When Ga3In5Se7S (P3m1) (+2.4% biaxial strain parallel to (0001)) is calculated with PBEsol+D3(BJ), the calculated energy band gap is 0.24 eV.
We ran GW (G0W0@PBE) on InCd2NaSe4 (I-42m) and found that its calculated energy band gap is 1.90 eV.
When tantalum pentoxide (C2/m) (at a pressure of 3 GPa) is calculated with TPSSh, the calculated energy band gap is 3.05 eV. As measured, Ta2O5 (Amm2) at ambient pressure has a band gap of 4.0 eV (powder, diffuse reflectance).
When CoMo2Ti (Imm2) (up-up-down-down antiferromagnetic order) is calculated with PBEsol, the calculated energy band gap is 0.00 eV.
We ran HSE06 on Al4In2CdLa (P4/mmm) and found that its calculated energy band gap is 0.00 eV.
When MgPbSSe (R3m) (ordered, space group R3m, 50% unlike pairs) is calculated with HSE06, the calculated energy band gap is 1.30 eV.
We ran HSE06 on ZnHgMg2S4 (R3m) and found that its calculated energy band gap is 2.10 eV.
We ran vdW-DF2 on carbon tetrafluoride (Fdd2) and found that its calculated energy band gap is 8.73 eV.
When Lu2SnTe (I-42d) is calculated with OFR2, the calculated energy band gap is 0.43 eV.
We ran HSE06 on Ba2RbCsP2 (P-4m2) and found that its calculated energy band gap is 1.43 eV.
We ran PBEsol on Ba2CoAuN2 (Pmmm) (on the lattice of Ba2CoCuN2) and found that its calculated energy band gap is 0.00 eV.
We ran HSE06 on TaK3SeTe3 (R3m) (-1% uniaxial deformation along [0001]) and found that its calculated energy band gap is 2.07 eV.
We ran r2SCAN+D3(BJ) on ReNb2ZrS8 (P3m1) and found that its calculated energy band gap is 0.00 eV.
We ran r2SCANh on pyrite-type GeN2 and found that its calculated energy band gap is 3.81 eV.
We ran HSE06 on PtHf2Ge (P2_1/m) (cell parameters taken from Hf2CoGe) and found that its calculated energy band gap is 0.00 eV.
We ran PBEsol on TlPdF3 (Pm-3m) and found that its calculated energy band gap is 0.00 eV.